Computed values

hybrid DFT (HSE06) predicts that tetragonal VW$_{2}$Mo$_{5}$ in #139 has a volume of 15 Å³ per atom.
MACE-MPA-0 (machine-learned potential) gives orthorhombic Mg$_{3}$RhGa$_{2}$ in #71 (+2% uniaxial strain along [100], other dimensions held) (remark: doubtful: it relaxed to a cell whose proportions differ from the given one's by over 8%; without LO-TO splitting) a highest zone-center phonon of 261 cm⁻¹.
hybrid DFT (HSE06) predicts that orthorhombic Ru$_{2}$NiPtO$_{8}$ in #71 (remark: doubtful) has a formation energy of -0.9 eV per atom.
In the lab, CsNaS (P4/nmm) shows a volume of 30.43 Å³/atom (diffraction). AM05 predicts that tetragonal CsNaS in #129 has a volume of 30 Å³ per atom.
DFT (LDA) predicts that trigonal Ta$_{3}$W$_{2}$Ti in #156 has a volume of 16 Å³ per atom.
DFT-PBEsol gives monoclinic B$_{3}$AlN$_{2}$As$_{2}$ in #8 a volume of 11 Å³ per atom.
r²SCAN+D3(BJ) gives rhombohedral LuAgSSe in #166 (-1.5% biaxial strain in the (11-20) plane) a calculated smallest direct gap of 1.980 eV.
DFT (LDA) gives NbMoPd in P4/nmm (+2% biaxial strain in the (001) plane) a density of states within about 0.2 eV of the Fermi level of 0.742 states/eV per atom.
DFT (r2SCAN) gives NbRh4Al5 in P4/mmm a resistivity from phonons at 300 K (in the basal plane) of 10.86 μΩ cm, a resistivity from phonons at 300 K (along c) of 14.08 μΩ cm, an electron-phonon coupling constant λ of 0.196 and an electrons' mean free path at 300 K of 20.44 nm.
DFT-PBEsol gives tetragonal CdSiN$_{2}$ in #122 (at 15 GPa) (remark: without LO-TO splitting) a highest zone-center phonon of 975 cm⁻¹.
HSE12s gives tetragonal HfW$_{5}$Ga$_{2}$ in #115 a volume of 16 Å³ per atom.
r²SCAN+D3(BJ) gives monoclinic InSbS$_{3}$ in #12 (-0.5% biaxial strain in the (100) plane) a volume of 24 Å³ per atom.
When CdS (hexagonal, P63mc) is measured, the thermal conductivity is 15.9 W/(m K) (single crystal, 298 K). PET-OMAD-S (machine-learned potential) gives zinc-blende CdS a mean lattice thermal conductivity at 300 K of 16.62 W/(m K) and a mean lattice thermal conductivity at 300 K with a single isotope of each element of 17.52 W/(m K).
DFT (LDA) predicts that monoclinic Al$_{8}$CoPtNi$_{2}$ in #12 has a density of states within about 0.4 eV of the Fermi level of 0.345 states/eV per atom.
DFT-PBEsol predicts that trigonal BaSnWO6 in No. 149 has a static dielectric constant of 17.
r²SCAN+SOC gives tetragonal TaSiP in #129 a formation energy of -0.7 eV per atom.
DFT-PBEsol gives orthorhombic GaAl$_{2}$PAs$_{2}$ in #44 a formation energy of -0.4 eV per atom.
Experiment gives HfB2 (P6/mmm) a volume of 9.90 Å³/atom (diffraction). TPSS predicts that AlB2-type HfB$_{2}$ has a volume of 10 Å³ per atom.
DFT (r2SCAN) gives rhombohedral Ge$_{5}$S$_{2}$Se$_{2}$Te in #160 (remark: doubtful: it relaxed to a cell whose proportions differ from the given one's by over 8%) a formation energy of -0.1 eV per atom.
DFT (LDA) predicts that rhombohedral Cs$_{3}$SbTe$_{3}$ in #160 has a volume of 42 Å³ per atom.
DFT (r2SCAN) gives monoclinic Ag$_{2}$HgSiSe$_{3}$Te in #8 (+1.5% biaxial strain in the (001) plane, other dimensions held) an energy relative to the unstrained cell of 3.555 meV/atom and a mean in-plane stress, positive in tension of 1.360 GPa.
rigid-ion Morse (force field) predicts that monoclinic Sr$_{5}$MgO$_{6}$ in #12 (+2% biaxial strain in the (100) plane) has an energy relative to the unstrained cell of 4.831 meV/atom and a mean in-plane stress, positive in tension of 2.397 GPa.
DFT (LDA) gives orthorhombic MgHgS$_{2}$ in #31 a calculated band gap of 1.3 eV.
r²SCAN+D4 predicts that cubic perovskite RbMgCl$_{3}$ (+1% biaxial strain in the (110) plane) has a static dielectric constant of 9.